## ordered Mg₀.₂Zn₀.₈S₀.₈Te₀.₂ (R3m, #160), same cell size and shape as CdZn₄S₄Te
DFT-HSE06 results
calculated smallest direct gap: 1.177 eV

## Sn2H3Br (Cmcm)
DFT-HSE06 results
calculated smallest direct gap: 1.593 eV

## NaAg2AlF6 (Fm-3m)
TPSS results
calculated smallest direct gap: 2.662 eV

## BrH phase III, external pressure of 1 GPa
r2SCAN+D3(BJ) results
calculated smallest direct gap: 5.261 eV

## O₄SiSr₂ (P2₁/m, #11), external pressure of 4 GPa
evGW0@r2SCAN results
calculated smallest direct gap: 7.551 eV

## BCl₃ (P6₃/m, #176), external pressure of 1 GPa
vdW-DF3-opt2 results
calculated smallest direct gap: 4.631 eV

## Cu₂S₂Se₂SiZn (Fmm2, #42)
MVS results
calculated smallest direct gap: 1.712 eV

## MgS₃Si (R-3, #148)
GW (G0W0 from r2SCAN) results
calculated smallest direct gap: 3.291 eV

## K2ScSbTe3S (Pm), +2.4% uniaxial strain along [001], other dimensions held
HSEsol results
calculated smallest direct gap: 1.957 eV

## Ba₄BrI₄P (C2/m, #12), (100)-plane biaxial strain: +1.6%, cell clamped out of plane
revPBE0 results
calculated smallest direct gap: 3.270 eV

## ordered Mg₀.₅Cd₀.₅S₀.₅Te₀.₅ (P3m1, #156), uniaxial [0001] strain of -0.5%
HSEsol results
calculated smallest direct gap: 1.484 eV
energy relative to the unstrained cell: 0.151 meV/atom
uniaxial stress, positive in tension: -0.297 GPa

## Ga4GeO4 (I-4)
DD-PBE0+SOC results
calculated smallest direct gap: 2.268 eV

## In3GaP4 (P-4m2), on the lattice of In3GaAs4
DFT-PBEsol results
remark: doubtful: the gap is so narrow that the bands may be crossed or inverted
calculated smallest direct gap: 0.093 eV
experimental value: In0.75Ga0.25P (P63mc): band gap 1.6 eV (nanostructure, 10 K, photoluminescence assigned to band-to-band emission)

## At₂Cl₂Cs₂Pb (I4/mmm, #139), external pressure of 6 GPa
DFT-HSE06 results
calculated smallest direct gap: 2.499 eV

## 4H-SZn, uniaxial [11-20] strain of +2%
DFT-HSE06 results
calculated smallest direct gap: 3.353 eV
experimental value: unstrained SZn (4H, P63mc): band gap 3.85 eV

## RbNaS (P4/nmm), -1% uniaxial strain along [001]
DFT-r2SCAN results
calculated smallest direct gap: 3.068 eV

## AgAlS₂ (R-3m, #166), uniaxial [1-100] strain of -1.2%
r2SCAN50 results
calculated smallest direct gap: 5.743 eV
experimental value: unstrained AgAlS2 (I-42d): band gap 3.13 eV (single crystal, room-temperature gap)

## Mg2CdO3 (C2/c)
optB86b-vdW results
calculated smallest direct gap: 1.879 eV

## InSe (I4/mmm, #139)
TASK results
calculated smallest direct gap: 1.634 eV
experimental value: InSe (rhombohedral, R3m): smallest direct gap 1.35 eV

## Ca₂O₄Sn (I4/mmm, #139)
DFT-HSE06 results
calculated smallest direct gap: 5.051 eV
experimental value: Ca2O4Sn (Pbam): band gap 5.05 eV

## AtSY (P2₁/m, #11), same cell size and shape as BiSAt
DFT (LDA) results
calculated smallest direct gap: 2.744 eV

## AlGaO₃ (R3m, #160), external pressure of 2 GPa
HSE06+D3(BJ) results
calculated smallest direct gap: 4.417 eV
experimental value: AlGaO3 (alloy, R-3c): band gap 6.45 eV (film, XPS energy-loss onset)

## Sn3GeSi6 (R3m), +1.12% shear strain between [0001] and [11-20]
HSEsol results
calculated smallest direct gap: 0.485 eV
energy relative to the unstrained cell: 0.425 meV/atom
shear stress: 0.508 GPa

## MgTe (Fm-3m), +1.5% biaxial strain in the (001) plane, other dimensions held
DFT-HSE06 results
calculated smallest direct gap: 2.789 eV
experimental value: unstrained MgTe (F-43m): band gap 3.67 eV (2 K)

## Ba₂BiK₂Sb (P-4m2, #115), -0.75% biaxial strain parallel to (100)
DSH results
calculated smallest direct gap: 1.899 eV

## HfTi2SiC4 (P3m1)
DFT-PBEsol results
calculated smallest direct gap: 0.803 eV

## AlIrLiTa (F-43m, #216), external pressure of 8 GPa
DFT-PBEsol results
calculated smallest direct gap: 1.293 eV

## Ag₂Cl₆PbSr (R-3, #148)
evGW0@r2SCAN results
calculated smallest direct gap: 5.624 eV

## BeCdO₂ (I-42d, #122), external pressure of 1.5 GPa
TPSSh results
calculated smallest direct gap: 2.408 eV

## Zr3SSe5 (P3m1), at 1 GPa
M08-SO results
calculated smallest direct gap: 3.935 eV

## ordered CsNaS₀.₅Te₀.₅ (P4mm, #99)
DD-RSH-CAM results
calculated smallest direct gap: 3.689 eV

## Cd₅MgSe₄Te₂ (P31m, #157), same cell size and shape as MgZn₅Se₄Te₂
B3PW91 results
calculated smallest direct gap: 2.332 eV